1. CsCdAuS2 (Cmme), after r2SCAN+rVV10 structural relaxation: r2SCAN+rVV10 with independent particles and HSE06's gap, where absorption reaches 1 per μm (remark: by direct transitions alone, 0.28 eV above the indirect gap) calculated optical gap 3.36 eV [observed: CsCdAuS2 (phase not stated): band gap = 3.0 eV]
2. 1T-ZrSe2 (P-3m1), after r2SCAN+rVV10 structural relaxation: G0W0 and the Wannier-Mott model, for the lowest exciton, which may be dark or indirect (remark: estimated for the indirect exciton, with the direct one at 1.99 eV, and with the binding by the Wannier–Mott model) calculated optical gap 1.18 eV [observed: optical gap = 1.2 eV (nominal composition, actually Se-deficient, optical measurements)]
3. Pd(IO3)2 (Pbca), after r2SCAN+rVV10 structural relaxation: r2SCAN+rVV10 with independent particles and HSE06's gap, where absorption reaches 1 per μm (remark: by direct transitions alone, 0.21 eV above the indirect gap) calculated optical gap 3.06 eV
4. fluorite CdF2 (Fm-3m), on the r2SCAN structure: r2SCAN with independent particles and HSE06's gap, where absorption reaches 1 per μm (remark: by direct transitions alone, 0.78 eV above the indirect gap) calculated optical gap 5.98 eV [observed: band gap = 8.0 eV (cubic fluorite)]
5. scheelite-type CaMoO4 (I41/a), r2SCAN-optimized structure: G0W0 and the Bethe-Salpeter equation, for the lowest exciton, which may be dark or indirect calculated optical gap 4.33 eV [observed: band gap = 4.76 eV (single crystal, optical absorption edge)]
6. LiYF4 (I41/a), on the r2SCAN structure: r2SCAN with independent particles and HSE06's gap, where absorption reaches 1 per μm calculated optical gap 10.36 eV [observed: band gap = 10.48 eV]
7. spinel CdFe2O4 (Fd-3m), on the r2SCAN+U structure: r2SCAN+U with independent particles and HSE06's gap, where absorption reaches 1 per μm (remark: by direct transitions alone, 0.08 eV above the indirect gap) calculated optical gap 3.47 eV [observed: band gap = 2.3 eV (n-type)]
8. xenotime YPO4 (I41/amd), r2SCAN-optimized structure: r2SCAN with independent particles and HSE06's gap, where absorption reaches 1 per μm (remark: by direct transitions alone, 0.21 eV above the indirect gap) calculated optical gap 8.03 eV [observed: optical gap = 8.55 eV (powder, 7 K, exciton peak in VUV luminescence excitation spectrum)]